formula & space group & system & observed & functional & remark & result \\
\hline
rhombohedral P & - & (0001) biaxial strain, ε = -1% & - & MS-B86bl & - & DOS near EF (about ±0.2 eV) 0.180 states/eV per atom; average Fermi velocity 6.506 10⁵ m/s \\
PbSnSe3 & P4/mbm & - & - & DFT-LDA & doubtful: it includes the strain energy of another functional's geometry & formation energy -0.16 eV atom⁻¹ \\
C20H16Br2 & P-1 & at 1.5 GPa & - & HSE06+D3 & - & theoretical band gap 4.07 eV \\
Ba4Bi2S & I4/mmm & - & - & r²SCAN+D4 & - & electron effective mass 0.29 m0 \\
C10H6N2O2 & P-1 & - & - & r²SCAN+D3(BJ) & - & K0 12 GPa \\
ordered Sn0.5Ge1.5Pb3 & I-4m2 & (001) biaxial strain, ε = -1.5% & - & r2SCAN meta-GGA & - & volume 34.8 Å3/atom \\
Hf5TaVC3 & P3m1 & 4.5 GPa & - & vdW-DF2 & - & DOS near EF (about ±0.2 eV) 0.608 states/eV per atom; degree of spin polarisation around EF -7.47 %; largest local magnetic moment (spin contribution) 0.889 μ_B \\
PuNi5 & P6/mmm & (0001) biaxial strain, ε = +1% & unstrained PuNi5 (P6/mmm): volume = 13.62 Å³/atom (diffraction) & r2SCAN meta-GGA & doubtful & volume 13.5 Å3/atom \\
ordered RbO4I0.5Br0.5 & I-4m2 & - & - & DFT (PBEsol) & - & volume 19.2 Å3/atom \\
Cu2Te & Cmcm & (010) biaxial strain, ε = -1% & - & r²SCAN+D3(BJ) & - & longest Te–neighbour distance in the first coordination sphere 2.542 Å; strain component in the direction normal to (010) 1.091 % \\
LaNi2AsN & Cmcm & - & - & r²SCAN-L & - & volume 14.7 Å3/atom \\
La4InSbSe2 & P2/m & - & - & DFT (PBEsol) & - & K0 61 GPa \\